At the r²SCAN level, MgNa2SiO4 in Pc shows a calculated least direct gap of 4.66 eV.
At the r2SCAN+rVV10 level, D4-ordered silver antimony telluride shows a net magnetic moment of 0.00 μB/atom.
At the r²SCAN level, rubidium cyanate in Ama2 shows an electronic permittivity by r2SCAN of 2.34.
According to GGA-PBE, monoclinic lithium metazirconate has a net magnetic moment of 0.00 μB/atom.
According to the RPA on formation and cohesion (on PBEsol's orbitals), InNi2La2 in P4/mbm (remark: from fcc In) has a formation energy by the RPA of -0.39 eV per atom.
According to r2SCAN+rVV10, ZnLuPS in P63mc has a net magnetic moment of 0.00 μB/atom.
According to r²SCAN, ReCrB in P4/mbm has a density of 13.15 g/cm³, an energy above competing phases of -3 meV/atom, a cohesive energy of 6.03 eV/atom and a states at Fermi level of 0.74 per eV per atom.
At the r2SCAN+U+rVV10 level, MnMgGd2O6 in R-3 shows a formation energy of -3.16 eV/atom.
At the r²SCAN level, UBi2 in P4/nmm shows a largest atomic moment of 2.53 μB, a magnetisation of 0.00 T, a size of the spin polarisation at Fermi level of 0.0 % and a lead of parallel spins over the best other order of -42 meV per magnetic atom. Measurements on UBi2 (P4/nmm) find an ordered moment of 2.1 μB (for U).
According to r²SCAN, MnPtBe2 in P4/mmm has a largest atomic moment of 3.49 μB, a magnetisation of 0.00 T, a size of the spin polarisation at Fermi level of 0.0 % and a lead of parallel spins over the best other order of -75 meV per magnetic atom.
At the HSE level, Hg2SiO4 in I-42d shows a formation energy of -1.37 eV/atom.
According to r2SCAN+rVV10, BaSeF in P21/c has a calculated band gap of 1.62 eV.
At the GGA-PBE level, In5RhTb in P4/mmm shows a bulk modulus of 70 GPa.
According to r²SCAN, Be2Sc in Fd-3m has a net magnetic moment of 0.00 μB/atom.
At the r²SCAN level, BiCaF7 in P21 shows an energy to give off F2 of 1.48 eV per molecule and a mass that the first step gives off as F2 of 9.9 %.
According to r²SCAN, TlBiTe2 in R-3m has a formation energy of -0.36 eV/atom.
According to HSE, HfGeS3 in P21/m has a calculated least direct gap of 1.30 eV.
According to GGA-PBE, TaMnCo2Sb2 in I-42d has a largest atomic moment of 3.64 μB, a magnetisation of 0.45 T, a size of the spin polarisation at Fermi level of 100 % and a lead of parallel spins over the best other order of 66 meV per magnetic atom.
At the r²SCAN level, Ag2Ba2MnO2Se2 in I4/mmm shows a net magnetic moment of 0.00 μB/atom.
According to r2SCAN+rVV10, Ca4SbAsO in P4/nmm has a density of 3.71 g/cm³, an energy above competing phases of 2 meV/atom and a cohesive energy of 4.44 eV/atom.
At the r2SCAN+rVV10 level, CsSb2BSe5 in P-1 shows a net magnetic moment of 0.00 μB/atom.
According to r2SCAN+rVV10, rhombohedral caesium germanium chloride in R3m has a volume of 30.8 Å³/atom.
According to r2SCAN+rVV10, KCrVO6 in P21 has a density of 3.24 g/cm³ and a cohesive energy of 5.18 eV/atom.
According to r2SCAN+rVV10, cuprous aluminum chloride in Pmn21 has a volume of 23.2 Å³/atom. Experiment gives CuAlCl4 (Pna21) a volume of 25.06 Å³/atom (293 K, diffraction).